Simulation summary

Pd at the Cu position (PdCu) in TaRhCu$_{4}$ in F-43m (6.25% Pd) was studied in r2SCAN, where its density of electronic states g(E) within roughly 0.4 eV on either side of the Fermi level equals 0.433 states/eV per atom. Within PET-OMAD-S (machine-learned potential), Pd$_{8}$In in I4/mmm is found to have an elastic stiffness constant C$_{44}$ of 72.79 GPa, a Poisson's ratio ν$_{H}$ in the Hill approximation of 0.383, a longitudinal wave speed c$_{L}$ in a polycrystal of 4.525 km/s, a shear sound speed (polycrystalline) of 1.972 km/s and a Θ$_{D}$ (elastic) of 268.8 K. A neutral vacancy on the Cu sublattice (VCu) in Ru$_{2}$NiCu in P2/m (32-atom cell) was studied in r2SCAN, where its mean radial displacement of the defect's first coordination shell (positive outward) equals -0.035 Å and its max. displacement of host atoms equals 0.049 Å. Al at the B position (AlB) in Sc$_{2}$Rh$_{5}$B$_{2}$Si in P4/mbm (1 in 8) was studied in r2SCAN, where its cell parameter a equals 9.140 Å, its lattice parameter c equals 3.148 Å, its average nearest-neighbor distance at the 6-coordinate dopant site equals 2.377 Å and its atomic volume change ΔΩ/Ω$_{0}$ equals 2.156 %. Within r2SCAN+rVV10, the (110) surface of Ru2CoNi2Al5 in P4mm (4.2 Å film) is found to have a calculated E$_{g}$ of 0.00 eV. Within r2SCAN, LiCuAg$_{2}$Cl$_{4}$ in I-42m is found to have a formation energy per atom of -0.94 eV per atom. Within vdW-DF-C09, a neutral Se vacancy in CuAsSe in Pnma (24-atom cell, from the pure elements) is found to have a defect formation energy of 2.38 eV. The (001) surface of Ga2Al in P4/mmm (12.2 Å film) was studied in GAM (remark: doubtful), where its work function equals 3.95 eV. Experimentally, TbMn2Si2 (I4/mmm) has an ordered moment of 9 μB (for Tb). TbMn$_{2}$Si$_{2}$ in I4/mmm was studied in PBEsol (remark: not the ground state), where its density of electronic states g(E) within roughly 0.4 eV on either side of the Fermi level equals 1.761 states/eV per atom, its spin polarisation near the Fermi level equals -69.40 % and its maximum spin magnetic moment on a single atom equals 5.931 μB. A (100) film of HfCuSi$_{2}$ (about 7 Å thick) was studied in HSE06, where its work function equals 4.37 eV. The (010) surface plane of ordered Mg$_{0.25}$Cd$_{0.75}$S$_{0.25}$Se$_{0.75}$ in Cm (10.6 Å film) was studied in PET-MAD-S 1.6 (machine-learned potential), where its surface energy equals 0.38 J/m2. Experimentally, Hg3AsS4Br (P63mc) has an optical gap of 2.43 eV (taken as an indirect gap, at room temperature, from a Tauc plot of absorption, on a single crystal). In substituting for Hg in Hg3AsS4Br in P63mc (1 in 12) was studied in HSE06, where its calculated widest DOS gap near the Fermi level E$_{F}$ equals 1.895 eV and its calculated energy gap between occupied and unoccupied states equals 0.000 eV. A sheet of Mn$_{2}$GeI$_{6}$ was studied in HSEsol, where its calculated widest DOS gap near the Fermi level E$_{F}$ equals 3.720 eV, its calculated energy gap between occupied and unoccupied states equals 3.720 eV and its maximum spin magnetic moment on a single atom equals 4.542 μB. Within HSE06+D3(BJ), Sb at the Hf position (SbHf) in Hf$_{2}$TiSe$_{4}$Te$_{2}$ in C2/m (1 in 6) is found to have a density of electronic states g(E) within roughly 0.4 eV on either side of the Fermi level of 0.168 states/eV per atom. Li at the Ga position (LiGa) in 2H-GaP (1 in 18) was studied in LDA (remark: doubtful: it includes the strain energy of another functional's geometry), where its substitution energy E$_{sub}$ equals 1.70 eV. The (100) surface plane of Y$_{3}$IrO in Cmcm (3.7 Å film) was studied in SevenNet-l3i5 (machine-learned potential), where its surface energy equals 0.54 J/m2.